Calculated properties

DFT (PBEsol) gives SrGaSiH [P3m1, No. 156] (remark: without LO-TO splitting) an ω_max(Γ) of 1107 cm⁻¹.
DFT (PBEsol) predicts that cubic perovskite potassium magnesium fluoride ((001) biaxial strain, ε = +2.4%) (remark: without LO-TO splitting) has an ω_max(Γ) of 510 cm⁻¹. In experiments on KMgF3 (Pm-3m), the highest zone-centre phonon is 457 cm⁻¹ (at room temperature, by far-infrared reflectivity, on a single crystal).
DFT (PBEsol) gives delafossite copper gallium oxide [R-3m, No. 166] (remark: without LO-TO splitting) an ω_max(Γ) of 705 cm⁻¹. Experiment gives CuGaO2 (R-3m) a highest zone-centre phonon of 729 cm⁻¹ (rhombohedral delafossite, Raman spectroscopy).
DFT (PBEsol) gives delta-titanium hydride (remark: without LO-TO splitting) an ω_max(Γ) of 1311 cm⁻¹.
DFT (PBE) gives omega-phase titanium (remark: without LO-TO splitting) an ω_max(Γ) of 215 cm⁻¹.
PET-OMAD-S (machine-learned potential) gives VRuSi (vanadium ruthenium silicide) [F-43m, No. 216] (remark: without LO-TO splitting) an ω_max(Γ) of 307 cm⁻¹.
PET-OMAD-S (machine-learned potential) gives PtHg2 intermetallic [P4/mmm, No. 123] (remark: without LO-TO splitting) an ω_max(Γ) of 165 cm⁻¹.
DFT (PBEsol) gives fluorite-type AuIn2 (remark: without LO-TO splitting) an ω_max(Γ) of 120 cm⁻¹.
DFT (PBEsol) predicts that NiH [Fm-3m] (remark: without LO-TO splitting) has an ω_max(Γ) of 611 cm⁻¹.
DFT (PBEsol) predicts that MgLi2In intermetallic [Fm-3m, No. 225] (remark: without LO-TO splitting) has an ω_max(Γ) of 338 cm⁻¹.
r2SCAN meta-GGA gives cubic magnesium stannide ((001) biaxial strain, ε = -1.5%) (remark: without LO-TO splitting) an ω_max(Γ) of 237 cm⁻¹. As measured, unstrained Mg2Sn (antifluorite, Fm-3m) has a highest zone-centre phonon of 221 cm⁻¹ (ceramic, 300 K, Raman spectroscopy).
DFT (PBEsol) gives rock-salt potassium iodide (remark: without LO-TO splitting) an ω_max(Γ) of 99 cm⁻¹. Experimentally, KI (Fm-3m) has a highest zone-centre phonon of 101 cm⁻¹ (film, far-infrared transmission).
PET-OMAD-S (machine-learned potential) predicts that Pd3Lu [Pm-3m] (remark: without LO-TO splitting) has an ω_max(Γ) of 169 cm⁻¹.
DFT (PBEsol) predicts that rock-salt potassium fluoride (remark: without LO-TO splitting) has an ω_max(Γ) of 183 cm⁻¹. In experiments on it, the highest zone-centre phonon is 185.8 cm⁻¹.
DFT (PBEsol) gives Y2ScInN4 (yttrium scandium indium nitride) [R-3m, No. 166] (remark: without LO-TO splitting) an ω_max(Γ) of 581 cm⁻¹.
PW91 predicts that RuCuAl2 intermetallic [P4/mmm, No. 123] (remark: without LO-TO splitting) has an ω_max(Γ) of 395 cm⁻¹.
PET-OMAD-S (machine-learned potential) predicts that rutile ruthenium dioxide (remark: without LO-TO splitting) has an ω_max(Γ) of 713 cm⁻¹. As measured, it has a highest zone-centre phonon of 716 cm⁻¹ (rutile, single crystal, B2g, highest of Raman-active modes only, Raman scattering).
EAM (force field) predicts that C11b TaNi2 (remark: doubtful: it relaxed to a cell whose proportions differ from the given one's by over 8%; without LO-TO splitting) has an ω_max(Γ) of 245 cm⁻¹.
DFT (PBEsol) gives NbW2 intermetallic [P-3m1, No. 164] (remark: without LO-TO splitting) an ω_max(Γ) of 240 cm⁻¹.
PET-OMat-S (machine-learned potential) predicts that Ta2B [P-3m1] (remark: without LO-TO splitting) has an ω_max(Γ) of 635 cm⁻¹.
PET-OMAD-S (machine-learned potential) gives ZrCu2In intermetallic [Fm-3m, No. 225] (remark: without LO-TO splitting) an ω_max(Γ) of 191 cm⁻¹.
DFT (PBEsol) predicts that scheelite-type calcium molybdate [I41/a, No. 88] (remark: without LO-TO splitting) has an ω_max(Γ) of 873 cm⁻¹. Experiment gives it a highest zone-centre phonon of 877 cm⁻¹ (Raman spectroscopy).
PET-OMat-S (machine-learned potential) gives YTiSn intermetallic [P4/nmm, No. 129] (remark: without LO-TO splitting) an ω_max(Γ) of 216 cm⁻¹.
DFT (PBEsol) predicts that cubic lithium antimonide (-0.5% uniaxial deformation along [111]) (remark: without LO-TO splitting) has an ω_max(Γ) of 351 cm⁻¹.
PET-OMAD-S (machine-learned potential) predicts that CdZnSeTe [R3m] (remark: without LO-TO splitting) has an ω_max(Γ) of 183 cm⁻¹.
DFT (PBEsol) gives half-Heusler TiNiSi (remark: without LO-TO splitting) an ω_max(Γ) of 344 cm⁻¹.
DFT (PBEsol) predicts that CsCl-type ruthenium monosilicide [Pm-3m, No. 221] (remark: without LO-TO splitting) has an ω_max(Γ) of 235 cm⁻¹.
DFT (PBE) gives gallium antimonide ((001) biaxial strain, ε = +2%) (remark: without LO-TO splitting) an ω_max(Γ) of 212 cm⁻¹. Measurements on unstrained GaSb (zinc blende, F-43m) find a highest zone-centre phonon of 225.6 cm⁻¹ (Raman scattering).
DFT (PBEsol) predicts that BN [P63/mmc] (remark: without LO-TO splitting) has an ω_max(Γ) of 1118 cm⁻¹. In the lab, BN (hexagonal, P63/mmc) shows a highest zone-centre phonon of 1370 cm⁻¹ (Lorentz oscillator parameters from literature infrared data).
DFT (PBEsol) gives silica [Cc, No. 9] (remark: without LO-TO splitting) an ω_max(Γ) of 1231 cm⁻¹. In the lab, SiO2 (P42/mnm) shows a highest zone-centre phonon of 966.2 cm⁻¹ (Raman).
DFT (PBE) gives HfNiSi [F-43m] (remark: without LO-TO splitting) an ω_max(Γ) of 294 cm⁻¹.
PET-OMAD-S (machine-learned potential) gives Al2NP [R3m, No. 160] (remark: without LO-TO splitting) an ω_max(Γ) of 647 cm⁻¹.